Computed values

Crystal  Symmetry  System  Theory  Remark  Result  experiment
chalcopyrite copper gallium selenide  -  +1% uniaxial strain parallel to [001]  HSE  -  calculated smallest direct gap 1.358 eV  unstrained CuGaSe2 (chalcopyrite, I-42d): band gap 1.68 eV (300 K)
beryllium  P6₃/mmc  16 GPa  GGA-PBEsol  -  lattice constant a 2.174 Å; lattice constant c 3.445 Å; density 2.123 g/cm³; mean distance to the nearest neighbour 2.131 Å; shortest distance from Be to its first shell of neighbours 2.131 Å; longest distance from Be to its first shell of neighbours 2.174 Å  Be (A3 (hexagonal close-packed), P63/mmc) at ambient pressure: a = 2.286, c = 3.585 Å (298 K); Be (P63/mmc) at ambient pressure: density 1.82 g/cm³
zinc-blende indium(III) nitride  -  (111) in-plane biaxial strain of +1%  PET-MAD-S 1.6 (machine-learned potential)  -  volume 15.8 Å³/atom  unstrained InN (P63mc): volume 15.39 Å³/atom (diffraction)
ReMoS₄  P6̄m2  -  PBE+D3(BJ)  -  density of states within about 0.2 eV of the Fermi level 0.571 states/eV per atom  -
Ni₂RhMo  P3m1  -  LDA (VWN)  -  density of states within about 0.2 eV of the Fermi level 1.273 states/eV per atom; mean Fermi velocity 2.662 10⁵ m/s  -
ZrMoS4  P-6m2  -1.6% biaxial strain in the (0001) plane  GFN1-xTB (tight binding)  doubtful: it relaxed to a cell whose proportions differ from the given one's by over 8%  volume 19.0 Å³/atom  -
Sn₂Cu₃Ni₃  R3m  20 GPa  vdW-DF-C09  -  density of states within about 0.2 eV of the Fermi level 0.403 states/eV per atom  -
CdCl2-type nickel dichloride  -  (0001) in-plane biaxial strain of +1%  rev-vdW-DF2  -  net magnetic moment 0.67 μB/atom  -
ordered In₀.₇₅Al₀.₂₅N  Pmm2  -  GGA-PBEsol  -  shear modulus (Hill average) 64.61 GPa; Young's modulus (Hill average) 169.3 GPa; Poisson's ratio (Hill average) 0.310; Vickers hardness (empirical estimate) 9.756 GPa; longitudinal speed of sound in a polycrystal 6.100 km/s  -
zirconium(IV) sulfide  -  2D sheet  GGA-PBE  -  mean distance to the nearest neighbour 2.574 Å; height between the outermost atoms 2.900 Å; lattice constant a 3.684 Å; mean distance from the Zr site to its 6 nearest neighbours 2.574 Å  -
Al₃InNAs₃  Cm  -  r²SCAN  -  calculated band gap 0.00 eV  -
In5Al3N4P4  P3m1  +3% biaxial strain in the (0001) plane, other dimensions held  GGA-PBE  -  energy relative to the unstrained cell 19.02 meV/atom; mean in-plane stress, positive in tension 5.213 GPa  -
CePtIn  P-62m  -  LDA  -  lattice constant a 7.409 Å; lattice constant c 4.035 Å; density 11.69 g/cm³; mean distance to the nearest neighbour 2.851 Å; shortest distance from Pt to its first shell of neighbours 2.745 Å; longest distance from Pt to its first shell of neighbours 3.060 Å  a = 7.653, c = 4.068 Å
MnPS3  C2/m  -3% biaxial strain in the (001) plane  LDA  -  largest spin moment on one atom 4.053 μB  unstrained MnPS3 (C2/m): ordered moment 4.43 μB (for Mn, by neutron diffraction)
ordered MnS₀.₅Te₀.₅  P3m1  -  GGA-PBE  -  volume 19.6 Å³/atom  -
Ga2SeS  P-6m2  -  PET-OMat-S+D3(BJ) (machine-learned potential)  -  elastic constant C44 9.18 GPa; Poisson's ratio (Hill average) 0.240  -
MnCrB₄  Pmmm  -  GGA-PBEsol  not the ground state  calculated band gap 0.00 eV  -
CaBe2Ge2-type Ni₂LaAs₂  -  (001) in-plane biaxial strain of -1.2%  PET-OMat-S (machine-learned potential)  -  volume 17.0 Å³/atom  -
tetragonal Ni₂BaAs₂  I4/mmm  (001) in-plane biaxial strain of +0.75%  MACE-MPA-0 (machine-learned potential)  -  volume 20.3 Å³/atom  -
Mo4GaSe8  F-43m  +1% biaxial strain in the (111) plane  GGA-PBEsol  doubtful: the cells may differ in a second way, such as a distortion that only some of them made, so their differences needn't come from the stated change  volume 20.0 Å³/atom  unstrained Mo4GaSe8 (F-43m): volume 20.26 Å³/atom (diffraction)
bismuth monotelluride  Fm3̄m  (110) in-plane biaxial strain of +1.5%  GFN1-xTB (tight binding)  -  energy relative to the unstrained cell 2.643 meV/atom; mean in-plane stress, positive in tension 0.963 GPa  -
PtMn  P4/mmm  -  SevenNet-l3i5 (machine-learned potential)  not the ground state  bulk modulus 197 GPa  -
Al₂CS  P3m1  biaxially strained by -2.4% in the (112̄0) plane, cell otherwise fixed  SCAN  -  hole mass (harmonic mean over directions) 0.555 m_e  -
WSSe  -  2D sheet  HSE  -  calculated smallest direct gap 2.385 eV  -
lanthanum yttriate  P3m1  -  GGA-PBE  -  static dielectric constant 24.3  LaYO3 (Pnma): static permittivity 29 (film, La2O3 and Y2O3 combined 1:1)
CoH  Fm-3m  -  WC  -  net magnetic moment 0.57 μB/atom  -
VTiNb₂O₈  C2/m  [010], [001] shear strain component = +4.5%  r2SCAN+rVV10  -  density of states within about 0.4 eV of the Fermi level 0.332 states/eV per atom; spin polarisation near the Fermi level 59.01 %; largest spin moment on one atom 1.921 μB  -
ordered Cd₀.₅Zn₀.₅S  P4̄m2  (110) in-plane biaxial strain of -1%  PBE+D3  -  volume 21.9 Å³/atom  -
L12 AlPt₃  -  -1.5% uniaxial strain parallel to [110]  PET-OMat-S (machine-learned potential)  -  volume 15.0 Å³/atom  -
PdCo  P6̄m2  -  LAK  doubtful: it includes the strain energy of another functional's geometry  formation energy 0.11 eV/atom  -
NbTaAg₂O₆  R3  -  GGA-PBEsol  -  calculated smallest direct gap 1.721 eV  -
PbCd₂MgO₄  Amm2  -  GGA-PBE  -  density 6.213 g/cm³; mean distance to the nearest neighbour 2.141 Å; lattice constant a 3.592 Å; lattice constant b 8.799 Å; lattice constant c 8.800 Å; mean distance from the Pb site to its 4 nearest neighbours 2.368 Å  -